DFT results

When HfTiCAs [P-3m1] is calculated with r2SCAN, the real part ε_1 of the complex permittivity for 633 nm light is 8.1 and the optical dielectric constant (imaginary part, 633 nm) is 15.
We ran r2SCAN on Pt₂AuZn₇ [P3m1] and found that its density of states at the Fermi energy including spin-orbit interaction is 0.28 per eV per atom.
When RbBiTi2O6 [C2/c] is calculated with r2SCAN, the occupation n_3d per Ti atom is 2.1, the occupied Ti 3d band centre relative to the VBM is -2.50 eV, the occupation n_2p per O atom is 4.9 and the occupied O 2p band centre relative to the VBM is -1.85 eV.
When Y₃In₃TiSe₈ [R-3m] is calculated with r2SCAN+rVV10, the computed band gap is 0.0 eV.
When La₂HfN₂S₂ [I4/mmm] is calculated with HSE06, the computed min. direct gap is 1.84 eV, the computed band gap with SOC is 1.62 eV and the computed lowest direct energy gap with spin–orbit effects is 1.68 eV.
When Sr2Pt8Ge [Amm2] is calculated with r2SCAN, the elastic stiffness C11 is 259 GPa, the elastic stiffness C12 is 117 GPa, the elastic stiffness C13 is 135 GPa, the elastic stiffness C22 is 196 GPa, the elastic stiffness C23 is 115 GPa and the elastic stiffness C33 is 218 GPa.
We ran r2SCAN on HfTi₂Nb₂ [P2₁/m] and found that its ρλ along the worst axis is 24.6 ×10⁻¹⁶ Ω m².
Experimentally, K2LiVO4 (C2/m) has a volume of 15.24 Å³/atom (diffraction). We ran r2SCAN on K₂LiVO₄ [Cmc2₁] and found that its volume per atom is 15 A^3/atom.
When TaMo5 [C2/m] is calculated with r2SCAN, the volume per atom is 16 A^3/atom.
When La₂Ni₃RhSi₄ [P-4m2] is calculated with r2SCAN, the electronic density of states at the Fermi level N(E_F) is 0.47 per eV per atom.
We ran r2SCAN on La3Ru2Ge4 [C2/m] and found that its ρλ along the worst axis is 49.0 ×10⁻¹⁶ Ω m².
We ran r2SCAN on ScMnPdPt [Pmmm] and found that its density of states at the Fermi energy including spin-orbit interaction is 0.48 per eV per atom.